TiSi in Cmmm, +3% biaxial strain in the (100) plane by vdW-DF2 => volume 16 Å³ per atom
Fe₂PtNi in Cmmm, #65, +3% isotropic strain within the (010) plane by MACE-MPA-0 (machine-learned potential) => volume 13 Å³ per atom
GaAlPSb in R3m by SevenNet-l3i5 (machine-learned potential) => volume 25 Å³ per atom
ordered In₀.₅Al₀.₅N in Cm, #8 by PET-OMAD-S+D3(BJ) (machine-learned potential) => volume 13 Å³ per atom
Rb₂KInF₆ in Fm-3m, #225 by r2SCAN => volume 19 Å³ per atom [experiment: volume = 18.78 Å³/atom (298 K, diffraction)]
ordered Hf₀.₅Zr₀.₅S₂ in C2/m, #12, +0.5% isotropic strain within the (100) plane by PBE+D3(BJ) => volume 22 Å³ per atom
Fe₂PdPt₃Ni₂ in Pmmm, #47 by EAM (force field) => volume 13 Å³ per atom
rock-salt titanium carbide, under 2.5 GPa by rSCAN => volume 10 Å³ per atom [experiment: TiC (Fm-3m) at ambient pressure: volume = 10.13 Å³/atom (diffraction)]
HfTaC₂ in P4/mmm, #123 by PBEsol => volume 12 Å³ per atom
Ag3CuPd2Sn2 in Amm2 by PET-OMat-S (machine-learned potential) => volume 17 Å³ per atom
HfZrTiN₃ in P3m1, #156 by LDA => volume 11 Å³ per atom
ScGaN2 in R-3m, -3% uniaxial strain along [11-20] by PBEsol => volume 10 Å³ per atom